| formula | space group | theory | remark | result | measured |
|---|---|---|---|---|---|
| Mn4 O8 Tl1 | Cm, No. 8 | r²SCAN | the magnetic order is undecided | largest atomic moment 3.14 μB; magnetisation 0.08 T; lead of parallel spins over the best other order -26 meV per magnetic atom | - |
| Mg1 Y3 | R-3m, No. 166 | r²SCAN | the magnetic order is undecided | largest atomic moment 0.63 μB; magnetisation 0.18 T; size of the spin polarisation at Fermi level 18 %; lead of parallel spins over the best other order 3.5 meV per magnetic atom | - |
| Au3 Gd1 O6 | I41/a, No. 88 | HSE06 | the magnetic order is undecided | largest atomic moment 6.89 μB; magnetisation 0.59 T; lead of parallel spins over the best other order 0.0 meV per magnetic atom | - |
| Mg1 O6 Os1 Sr2 | I4/m, No. 87 | r²SCAN | - | largest atomic moment 0.90 μB; magnetisation 0.19 T; size of the spin polarisation at Fermi level 100 %; lead of parallel spins over the best other order 32 meV per magnetic atom | - |
| Co3 Hf2 In1 Sn1 | R3m, No. 160 | r²SCAN | - | largest atomic moment 1.24 μB; magnetisation 0.00 T; size of the spin polarisation at Fermi level 0.00 % | - |
| B8 Cr2 Nd1 Sc1 | Amm2, No. 38 | r²SCAN | 4f moments left out | largest atomic moment 1.70 μB; magnetisation 0.00 T; size of the spin polarisation at Fermi level 0.00 %; lead of parallel spins over the best other order -231.8 meV per magnetic atom | - |
| Fe1 Mo1 O3 | R32, No. 155 | r2SCAN+U | - | largest atomic moment 3.91 μB; magnetisation 0.00 T; lead of parallel spins over the best other order -275 meV per magnetic atom | - |
| C3 Co2 Y2 | P-4m2, No. 115 | r²SCAN | - | largest atomic moment 0.79 μB; magnetisation 0.00 T; size of the spin polarisation at Fermi level 0.00 %; lead of parallel spins over the best other order -16 meV per magnetic atom | - |
| β-V2O(PO4) | I41/amd, No. 141 | r²SCAN | - | largest atomic moment 1.91 μB; magnetisation 0.65 T; size of the spin polarisation at Fermi level 100 %; lead of parallel spins over the best other order 8 meV per magnetic atom | V2O(PO4) (C2/c): ordered moment 1.2 μB (single crystal, for V, 4 K, single-crystal neutron diffraction); VP0.5O2.5 (alloy, C2/c): saturation moment per atom 0.0675 μB (2 K, magnetisation) |
| Cu1 O7 Ta2 Zn1 | Pca21, No. 29 | r2SCAN+U | - | largest atomic moment 0.68 μB; magnetisation 0.00 T; lead of parallel spins over the best other order -1 meV per magnetic atom | - |
| kusachiite (Bi2CuO4) | - | r2SCAN+U | - | largest atomic moment 0.65 μB; magnetisation 0.00 T; lead of parallel spins over the best other order -7 meV per magnetic atom | ordered moment 0.93 μB (for Cu, 1.5 K, neutron powder diffraction) |
| Ni6CrO8 | Immm | r2SCAN+U+rVV10 | - | largest atomic moment 2.52 μB; magnetisation 0.33 T; size of the spin polarisation at Fermi level 100 %; lead of parallel spins over the best other order -74 meV per magnetic atom | - |
| cubic perovskite SrCoO3 | Pm-3m | r²SCAN | - | largest atomic moment 2.20 μB; magnetisation 0.61 T; size of the spin polarisation at Fermi level 63 %; lead of parallel spins over the best other order 35 meV per magnetic atom | ordered moment 2.5 μB (cubic perovskite, single crystal, for Co, high-pressure synthesis), saturation moment per atom 0.5 μB (cubic perovskite) |
| BaFe2O4 | Cmc21 | r2SCAN+U | - | largest atomic moment 3.67 μB; magnetisation 0.00 T; lead of parallel spins over the best other order -313 meV per magnetic atom | ordered moment 3.74 μB (gamma, stuffed tridymite, orthorhombic Cmc2_1, for Fe, 300 K, neutron powder diffraction) |
| Li1 Ni6 O7 | C2/m, No. 12 | r²SCAN | - | largest atomic moment 1.57 μB; magnetisation 0.00 T; size of the spin polarisation at Fermi level 0.00 %; lead of parallel spins over the best other order -75 meV per magnetic atom | - |
| antiperovskite Co3SnC | - | r²SCAN | - | largest atomic moment 0.97 μB; magnetisation 0.60 T; size of the spin polarisation at Fermi level 43 %; lead of parallel spins over the best other order 46 meV per magnetic atom | - |
| Cr1 Rh3 | P63/mmc, No. 194 | r²SCAN | - | largest atomic moment 2.55 μB; magnetisation 0.00 T; size of the spin polarisation at Fermi level 0.00 %; lead of parallel spins over the best other order -29 meV per magnetic atom | - |
| cubic Laves phase HfCo2 | - | r²SCAN | - | largest atomic moment 1.34 μB; magnetisation 0.58 T; size of the spin polarisation at Fermi level 8 %; lead of parallel spins over the best other order 70 meV per magnetic atom | - |
| Cr1 Fe2 N4 W1 | Cmcm, No. 63 | r²SCAN | - | largest atomic moment 3.27 μB; magnetisation 0.00 T; size of the spin polarisation at Fermi level 0.00 %; lead of parallel spins over the best other order -221.8 meV per magnetic atom | - |
| Fe1 Ni7 | Fm-3m, No. 225 | r²SCAN | - | largest atomic moment 3.13 μB; magnetisation 1.09 T; size of the spin polarisation at Fermi level 67 %; lead of parallel spins over the best other order 61 meV per magnetic atom | - |
| Cr1 O4 V1 | P2/c, No. 13 | r2SCAN+U | - | largest atomic moment 2.34 μB; magnetisation 0.00 T; lead of parallel spins over the best other order -3.5 meV per magnetic atom | Cr1 O4 V1 (Cr1 O4 V1 type, Cmcm): ordered moment 2.1 μB (for Cr, neutron diffraction) |
| Co1 Fe2 Ir1 | P4/mmm, No. 123 | r²SCAN | - | largest atomic moment 3.25 μB; magnetisation 2.12 T; size of the spin polarisation at Fermi level 63 %; lead of parallel spins over the best other order 21 meV per magnetic atom | - |
| Fe3 Te1 | P4/nmm, No. 129 | PBEsol | the magnetic order is undecided | largest atomic moment 1.61 μB; magnetisation 0.00 T; size of the spin polarisation at Fermi level 0.00 % | - |
| Al3 Mn1 Ni2 | P-3m1, No. 164 | r²SCAN | - | largest atomic moment 3.36 μB; magnetisation 0.00 T; size of the spin polarisation at Fermi level 0.00 %; lead of parallel spins over the best other order -29 meV per magnetic atom | - |
| LiNiO2 | C2/m | r2SCAN+U | - | largest atomic moment 0.96 μB; magnetisation 0.00 T; lead of parallel spins over the best other order -39 meV per magnetic atom | - |
| Ge1 Hf1 Ir3 Rh1 Sb3 Ti3 | R3m, No. 160 | r²SCAN | the magnetic order is undecided | largest atomic moment 0.33 μB; magnetisation 0.00 T; size of the spin polarisation at Fermi level 0.00 %; lead of parallel spins over the best other order -1 meV per magnetic atom | - |
| V6CoGa | P4/mmm | r²SCAN | the magnetic order is undecided | largest atomic moment 1.39 μB; magnetisation 0.11 T; size of the spin polarisation at Fermi level 2 %; lead of parallel spins over the best other order -9 meV per magnetic atom | - |
| Bi1 Ni1 O3 | R3, No. 146 | r2SCAN+U | - | largest atomic moment 1.67 μB; magnetisation 0.00 T; lead of parallel spins over the best other order -51 meV per magnetic atom | Bi1 Ni1 O3 (P-1): ordered moment 1.76 μB (for Ni, 5 K, neutron powder diffraction) |
| C1 Ti2 Tl1 | P4/nmm, No. 129 | r²SCAN | - | largest atomic moment 0.42 μB; magnetisation 0.00 T; size of the spin polarisation at Fermi level 0.00 %; lead of parallel spins over the best other order -18 meV per magnetic atom | - |
| Co3 Fe4 Ni1 | Im-3m, No. 229 | r²SCAN | - | largest atomic moment 3.09 μB; magnetisation 2.35 T; size of the spin polarisation at Fermi level 67 %; lead of parallel spins over the best other order 176 meV per magnetic atom | - |
| B2 O6 Sc1 Ti1 | P-1, No. 2 | HSE06 | - | largest atomic moment 0.74 μB; magnetisation 0.00 T; lead of parallel spins over the best other order -1 meV per magnetic atom | - |
| Si2 Tc2 Y1 | I4/mmm, No. 139 | r2SCAN+rVV10 | the magnetic order is undecided | largest atomic moment 0.17 μB; magnetisation 0.06 T; size of the spin polarisation at Fermi level 22 %; lead of parallel spins over the best other order 0.0 meV per magnetic atom | - |